Computed values

formula  symmetry  system  method  remark  result  experimental value
Cd₃ZnSe₄  P4̄3m, No. 215  at 10 GPa  MACE-MPA-0 (machine-learned potential)  -  V/N 24.3 Å³ per atom  -
ilmenite-type MnGeO₃  R3̄, No. 148  -  HSE06 hybrid DFT  -  min. optical phonon freq. at Γ (imag. as negative) 157.1 cm^-1  -
Cd₄SnSSe₄  R3m, No. 160  -  HSE06 hybrid DFT  -  E_form -0.57 eV atom⁻¹  -
Cs₂PdCl₄  P4/mmm, No. 123  -  AM05  doubtful  electron band mass 1.93 m0  -
TiSiC₂  P4̄m2, No. 115  +2% uniaxial strain along [001]  HSE12s  -  calculated energy gap 0.91 eV  -
BaAg₂SnS₂Se₂  C2, No. 5  +1% biaxial strain in the (001) plane  DD-PBE0  -  calculated smallest direct gap 1.867 eV  -
AgInSe₂  R3̄m, No. 166  -  r2SCAN meta-GGA  without LO-TO splitting  top zone-centre optical mode 175 cm^-1  AgInSe2 (I-42d): highest zone-centre phonon 219 cm⁻¹ (single crystal, polarised far-infrared reflectivity at room temperature)
Sc₂SeO  R3̄m, No. 166  -  TM  -  electronic DOS in a window of about ±0.4 eV centered on the Fermi energy 0.332 states/eV per atom  -
Mn₃FeAl₄  P4/mmm, No. 123  -1.5% biaxial strain in the (110) plane  r2SCAN meta-GGA  doubtful: it relaxed to a cell whose proportions differ from the given one's by over 8%  calculated energy gap 0.00 eV  -
TiRuGa  P6̄2m, No. 189  -  DFT (PBEsol)  -  min. optical phonon freq. at Γ (imag. as negative) 104.6 cm^-1  -
Li₂SrTiO₄  I4̄2m, No. 121  -  DFT (PBEsol)  -  elastic stiffness coefficient c13 50.75 GPa; elastic stiffness coefficient c33 110.4 GPa; elastic stiffness coefficient c44 33.45 GPa; Poisson's ratio (Hill) 0.295; speed of sound (longitudinal, polycrystalline) 6.116 km/s; aggregate shear-wave velocity VS 3.296 km/s  -
MnSbO₂I  P2₁/m, No. 11  -  AM05+U  not the ground state; doubtful  electron band mass 0.84 m0  -
K₂H₆GeO₆  R3̄, No. 148  -  r2SCAN meta-GGA  -  E_form -1.44 eV atom⁻¹  -
AgCr4NiS8  F-43m  -  r2SCAN meta-GGA  doubtful  E_form -0.87 eV atom⁻¹  -
Fr₄ClBr₃  Pm3̄m, No. 221  -  HSE06 hybrid DFT  -  Poisson's ratio (Hill) 0.297; speed of sound (longitudinal, polycrystalline) 1.942 km/s; aggregate shear-wave velocity VS 1.044 km/s; ΘD (elastic) 93.48 K  -
K2HgSiSe4  I-42m  +1.2% uniaxial strain along [001]  DFT-LDA  -  calculated energy gap 1.81 eV  -
NiSn  P63/mmc  -  SCAN  -  V/N 16.8 Å³ per atom  volume 18.18 Å³/atom (diffraction)
HfTiZnIn  P4mm, No. 99  -  HSE06 hybrid DFT  -  min. optical phonon freq. at Γ (imag. as negative) 96.63 cm^-1  -
La6As2SbBi3  C2/m  -  LAK  -  electronic DOS in a window of about ±0.4 eV centered on the Fermi energy 0.144 states/eV per atom  -
GaAl₂N₃  P6₃mc, No. 186  +1% biaxial strain in the (0001) plane  DFT (PBEsol)  -  strain energy Es 2.865 meV per atom; mean in-plane stress σ∥ (positive = tensile) 4.323 GPa  -
Pb₄Se₃Te  Cmmm, No. 65  -  LAK  -  V/N 32.9 Å³ per atom  -
K₄AuICl₂  P2/m, No. 10  -  DFT (PBEsol)  -  E_form -1.40 eV atom⁻¹  -
ZnAlSbTe  R3m, No. 160  -1% uniaxial strain along [1-100]  r2SCAN meta-GGA  -  strain energy Es 0.688 meV per atom; uniaxial normal stress (compression negative) -0.759 GPa  -
ZrRuSn  P6̄2m, No. 189  -  PET-OMat-S (machine-learned potential)  without LO-TO splitting  top zone-centre optical mode 214 cm^-1  -
MgCO₃  P321, No. 150  -1% uniaxial strain along [0001]  PET-MAD-S 1.6 (machine-learned potential)  -  V/N 9.4 Å³ per atom  unstrained MgCO3 (R-3c): volume 9.31 Å³/atom (diffraction)
Mg2PN3  Cmc21  +1% uniaxial strain along [001], other dimensions held  r2SCAN+D3(BJ)  -  static dielectric constant 9.1  -
Ti2MoNbC4  P4mm  -  PET-MAD-S 1.6 (machine-learned potential)  -  V/N 10.5 Å³ per atom  -
Cs₃KLi₂P₂  Pm, No. 6  +1.12% shear strain between [001] and [010]  DD-RSH-CAM  -  calculated energy gap 2.00 eV  -
MgCd2Zn2S5  Imm2  +1% biaxial strain in the (001) plane, other dimensions held  DFT-LDA  -  calculated energy gap 1.39 eV  -
Ge₃N₄  I4̄3d, No. 220  -  HSE06+BSE  -  refractive index at 589 nm including excitonic effects 2.317  Ge3N4 (Fd-3m): refractive index 2.4 (Brillouin scattering combined with laser ultrasonics)
BaAuO₂  C2/m, No. 12  -  DFT-LDA  -  E_form -1.78 eV atom⁻¹  -
Ni₃AuSn₂  P6/mmm, No. 191  -  DFT (PBEsol)  -  electronic DOS in a window of about ±0.2 eV centered on the Fermi energy 0.594 states/eV per atom; VRH shear modulus G 53.08 GPa; isotropic Young's modulus in the Voigt–Reuss–Hill (VRH) scheme 141.0 GPa; elastic stiffness coefficient c11 206.9 GPa; elastic stiffness coefficient c12 121.8 GPa; elastic stiffness coefficient c13 81.88 GPa  -